{"formula": "Ag3 Cs3 P2", "sg": "R-3m", "xc": "HSE06", "calculated least direct gap [eV]": 2.11, "density [g/cm³]": 5.00, "energy above competing phases [meV/atom]": -70}
{"formula": "TlBa2NbO6", "sg": "Fm-3m", "xc": "HSE06", "calculated least direct gap [eV]": 4.09, "density [g/cm³]": 7.49, "energy above competing phases [meV/atom]": -23}
{"formula": "Br1 Ir1 Te2", "sg": "Cmcm", "xc": "HSE06", "calculated least direct gap [eV]": 1.36}
{"formula": "RbTiF5", "sg": "I4/mmm", "xc": "HSE06", "calculated least direct gap [eV]": 6.14}
{"formula": "F4 Re1", "sg": "Cmce", "xc": "r2SCAN", "calculated least direct gap [eV]": 1.69}
{"formula": "Hf1 Se4 Th1", "sg": "P2/m", "xc": "HSE06", "calculated least direct gap [eV]": 1.95}
{"formula": "Mg1 Rb2 S4 Si1", "sg": "Fddd", "xc": "HSE06", "calculated least direct gap [eV]": 4.50}
{"formula": "Br2 F4 Sr3", "sg": "I4/mmm", "xc": "HSE06", "calculated least direct gap [eV]": 6.28, "density [g/cm³]": 4.51, "energy above competing phases [meV/atom]": 3}
{"formula": "Ag1 Cd2 Ga1 S4", "sg": "Pmn21", "xc": "HSE06", "calculated least direct gap [eV]": 2.22, "density [g/cm³]": 4.65, "energy above competing phases [meV/atom]": -2, "measured": "band gap = 2.28 eV (single crystal, 297 K, optical absorption edge), density = 4.7557 g/cm³ (orthorhombic, X-ray density)"}
{"formula": "Be1 O6 P2", "sg": "C2", "xc": "PBE0", "calculated least direct gap [eV]": 9.18, "density [g/cm³]": 2.72}
{"formula": "full-Heusler Fe2NbAl", "sg": "Fm-3m", "xc": "HSE06", "calculated least direct gap [eV]": 1.18}
{"formula": "zircon-type HfSiO4", "xc": "HSE06", "calculated least direct gap [eV]": 7.61, "density [g/cm³]": 6.94, "energy above competing phases [meV/atom]": -22, "measured": "density = 7 g/cm³ (tetragonal, 298 K)"}
{"formula": "Gd1 I1 Se1", "sg": "Pmmn", "xc": "r2SCAN+rVV10", "calculated least direct gap [eV]": 2.53}
{"formula": "Ag1 F6 Tl1", "sg": "R-3", "xc": "HSE06", "calculated least direct gap [eV]": 2.59}
{"formula": "Bi1 Br6 Cs3", "sg": "Fm-3m", "xc": "HSE06", "calculated least direct gap [eV]": 4.24}
{"formula": "KMgN", "sg": "P4/nmm", "xc": "HSE06", "calculated least direct gap [eV]": 2.60}
{"formula": "Ag3 Bi1 Se3", "sg": "R3c", "xc": "HSE06", "calculated least direct gap [eV]": 1.68}
{"formula": "Ba3 Ho4 O9", "sg": "R3", "xc": "HSE06", "remark": "4f levels left out", "calculated least direct gap [eV]": 5.12}
{"formula": "Be1 H4 O4 Sr1", "sg": "P21", "xc": "HSE06", "calculated least direct gap [eV]": 6.68}
{"formula": "Mo1 O5 V1", "sg": "P4/nmm", "xc": "HSE06", "calculated least direct gap [eV]": 3.31, "density [g/cm³]": 3.67, "measured": "Mo1 O5 V1 (P4/n): optical gap = 0.9 eV (direct allowed extrapolation, lower of two edges, photoacoustic spectroscopy)"}
{"formula": "Cl1 O4 Rb1", "sg": "I41/amd", "xc": "PBE0", "calculated least direct gap [eV]": 8.35, "density [g/cm³]": 2.98, "energy above competing phases [meV/atom]": 70, "measured": "Cl1 O4 Rb1 (Pnma): density = 3.01 g/cm³"}
{"formula": "Ba6 Br2 Cl1 N3", "sg": "P-3m1", "xc": "HSE06", "calculated least direct gap [eV]": 1.91}
{"formula": "Mo1 Sb1 Se2", "sg": "P3m1", "xc": "HSE06", "calculated least direct gap [eV]": 1.88}
{"formula": "Rb3Pt2Sc3S10", "sg": "Cm", "xc": "HSE06", "calculated least direct gap [eV]": 2.17}
{"formula": "TlHg2SbTe4", "sg": "P-3m1", "xc": "HSE06", "calculated least direct gap [eV]": 0.72}
{"formula": "SrCm2HfO6", "sg": "P21", "xc": "HSE06", "calculated least direct gap [eV]": 5.02}
{"formula": "BaLa2F8", "sg": "C2/m", "xc": "HSE06", "calculated least direct gap [eV]": 9.13, "density [g/cm³]": 5.29, "energy above competing phases [meV/atom]": 25}
{"formula": "F7 Rh1 Zn1", "sg": "Imma", "xc": "HSE06", "calculated least direct gap [eV]": 2.14}
{"formula": "Cs2 I6 Ir1 Na1", "sg": "Fm-3m", "xc": "r2SCAN+rVV10", "calculated least direct gap [eV]": 1.23}
{"formula": "AgAu(CN)2", "sg": "Immm", "xc": "HSE06", "calculated least direct gap [eV]": 2.46}
{"formula": "monoclinic GeAs", "sg": "C2/m", "xc": "HSE06", "calculated least direct gap [eV]": 0.95, "measured": "band gap = 0.8 eV (monoclinic layered, single crystal, 77 K, scanning tunnelling spectroscopy)"}
{"formula": "Mn2 O4 Sr1", "sg": "P21/m", "xc": "r2SCAN+U", "calculated least direct gap [eV]": 2.03}